According to DFT (LDA), a neutral hydrogen interstitial defect ($\mathrm{H_{i}}$) in CuAl2-type Zr$_2$Fe (periodic cell with 24 atoms) has a density of states within about 0.4 eV of the Fermi level of 1.091 states/eV per atom. At the DFT-PBEsol level, an aluminum atom occupying a silicon lattice site ($\mathrm{Al_{Si}}$) in Ge$_2$SiC (P3m1) (1 of 9 replaced) shows a density of states within about 0.4 eV of the Fermi level of 0.193 states/eV per atom. According to DFT-PBEsol, Zr$_2$Ti$_3$N$_5$ (R$\bar{3}$m) has a density of states within about 0.4 eV of the Fermi level of 0.370 states/eV per atom. According to r²SCAN+SOC, a neutral fluorine interstitial defect ($\mathrm{F_{i}}$) in BaCaGa$_4$P$_4$ (P$\bar{3}$m1) (periodic cell with 30 atoms) has a density of states within about 0.4 eV of the Fermi level of 0.099 states/eV per atom. At the DFT-PBEsol level, a vanadium atom occupying a tungsten lattice site in C15 HfW$_2$ (1 of 16 replaced) shows a density of states within about 0.4 eV of the Fermi level of 0.497 states/eV per atom. At the revPBE level, the neutral chromium vacancy ($\mathrm{V_{Cr}}$) in CrMoN$_2$ (P6$_3$/mmc) (periodic cell with 32 atoms) shows a density of states within about 0.4 eV of the Fermi level of 0.521 states/eV per atom, a spin polarisation near the Fermi level of 6.32 %, a net spin moment of the cell of 4.023 μB and a largest spin moment on one atom of 1.070 μB. According to PBE+D3(BJ), NbWSn2S8 (Cm) has a density of states within about 0.4 eV of the Fermi level of 0.366 states/eV per atom. According to DFT-PBE, a neutral nitrogen interstitial defect ($\mathrm{N_{i}}$) in WGeSi (I4mm) (periodic cell with 27 atoms) has a density of states within about 0.4 eV of the Fermi level of 0.204 states/eV per atom. According to DFT-PBEsol, a zirconium atom occupying a tantalum lattice site ($\mathrm{Zr_{Ta}}$) (site 1 of 3) in Ta$_3$NbN$_4$ (Pm) (dopant: Zr, 16.7%) has a density of states within about 0.4 eV of the Fermi level of 0.322 states/eV per atom. According to SCAN, neutral antisite magnesium on the copper sublattice ($\mathrm{Mg_{Cu}}$) in MgCu$_2$ (Fd$\bar{3}$m) (periodic cell with 24 atoms) has a density of states within about 0.4 eV of the Fermi level of 0.371 states/eV per atom. According to DFT (r2SCAN), Ge substituting for Ga in In2GaTe2Se (P3m1) (1 in 4) has a density of states within about 0.4 eV of the Fermi level of 0.391 states/eV per atom. At the PW91 level, LiAg$_7$ (Fm$\bar{3}$m) shows a density of states within about 0.4 eV of the Fermi level of 0.300 states/eV per atom. At the optB88-vdW level, NbTa$_3$Se$_8$ (C2/m) shows a density of states within about 0.4 eV of the Fermi level of 0.622 states/eV per atom. Experiment gives Li (Im-3m) a plasma energy of 6.4 eV (by fitting optical data). At the DFT (r2SCAN) level, face-centered cubic Li shows a density of states within about 0.4 eV of the Fermi level of 0.449 states/eV per atom, a Drude plasma energy (mean over directions) of 6.976 eV and a resistivity times mean free path, ρλ (mean over directions) of 9.362 10⁻¹⁶ Ω m². According to DFT (r2SCAN), a sulfur atom occupying a nitrogen lattice site ($\mathrm{S_{N}}$) in NbZrN$_2$ (P$\bar{6}$m2) (1 of 18 replaced) has a density of states within about 0.4 eV of the Fermi level of 0.375 states/eV per atom. At the GFN1-xTB (tight binding) level, the neutral silicon vacancy ($\mathrm{V_{Si}}$) in Si$_4$Ge$_3$C (P$\bar{4}$3m) (periodic cell with 32 atoms) shows a density of states within about 0.4 eV of the Fermi level of 0.345 states/eV per atom. At the rSCAN level, V$_3$CN$_2$ (P$\bar{3}$m1) shows a density of states within about 0.4 eV of the Fermi level of 0.716 states/eV per atom. At the DFT-PBEsol level, CsTiI3 (Pm-3m) (remark: doubtful) shows a density of states within about 0.4 eV of the Fermi level of 0.711 states/eV per atom and a spin polarisation near the Fermi level of 98.03 %. According to r²SCAN+SOC, Mg substituting for In (next to 12 In) in AuAg4In3 (P-6m2) (1 in 12) (remark: doubtful) has a density of states within about 0.4 eV of the Fermi level of 0.285 states/eV per atom. According to r²SCAN+D3(BJ), Sb substituting for Sn in Sn2GeSe6 (P-3m1) (1 in 8) has a density of states within about 0.4 eV of the Fermi level of 0.129 states/eV per atom. At the DFT (r2SCAN) level, Pt$_3$S$_2$Se$_4$ (P$\bar{3}$m1) shows a density of states within about 0.4 eV of the Fermi level of 0.178 states/eV per atom. According to PBE+D3(BJ), Ta$_{12}$S$_{12}$AsSe$_{11}$ (P31m) (remark: doubtful) has a density of states within about 0.4 eV of the Fermi level of 0.658 states/eV per atom. According to DFT (r2SCAN), CuSnO2 (P4/nmm) has a density of states within about 0.4 eV of the Fermi level of 0.281 states/eV per atom. As measured, CrTe (P63/mmc) has an ordered moment of 2.45 μB (NiAs type, for Cr). At the DFT (LDA) level, NiAs-type CrTe (P63/mmc) shows a density of states within about 0.4 eV of the Fermi level of 0.784 states/eV per atom, a spin polarisation near the Fermi level of 23.81 % and a largest spin moment on one atom of 3.160 μB. At the DFT (r2SCAN) level, a neutral Nb-on-S antisite in a sheet of NbS2 (36-atom cell) shows a density of states within about 0.4 eV of the Fermi level of 0.567 states/eV per atom. At the DFT (LDA) level, Nb$_4$C$_3$ (Fmmm) shows a density of states within about 0.4 eV of the Fermi level of 0.430 states/eV per atom. According to DFT-PBEsol, a neutral fluorine interstitial defect ($\mathrm{F_{i}}$) in PbSiGe$_2$ (P$\bar{4}$m2) (periodic cell with 32 atoms) has a density of states within about 0.4 eV of the Fermi level of 0.183 states/eV per atom. At the revPBE level, a rhenium atom occupying a molybdenum lattice site ($\mathrm{Re_{Mo}}$) in NbMoS$_4$ (P$\bar{6}$m2) (biaxial ε$_∥$ = +3% on (0001), doping level 1/4) shows a density of states within about 0.4 eV of the Fermi level of 0.456 states/eV per atom. At the DFT-PBE level, a strontium atom occupying a calcium lattice site ($\mathrm{Sr_{Ca}}$) (site 1 of 2) in Ca$_2$ZnGe$_3$H$_2$ (Pm) (1 of 8 replaced) shows a density of states within about 0.4 eV of the Fermi level of 0.066 states/eV per atom. According to DFT-PBEsol, the neutral titanium vacancy ($\mathrm{V_{Ti}}$) (3-fold site) in Ti$_8$C$_5$ (R$\bar{3}$m) (periodic cell with 26 atoms) has a density of states within about 0.4 eV of the Fermi level of 0.601 states/eV per atom. At the DFT-PBEsol level, an arsenic atom occupying a selenium lattice site ($\mathrm{As_{Se}}$) in a sheet of NbSe$_2$ (in-plane strain ε$_{xx}$ = ε$_{yy}$ = -0.75%, 7.14% As) shows a density of states within about 0.4 eV of the Fermi level of 0.682 states/eV per atom. At the DFT-PBEsol level, Mo$_3$IrCuAl$_3$ (P3m1) shows a density of states within about 0.4 eV of the Fermi level of 0.623 states/eV per atom.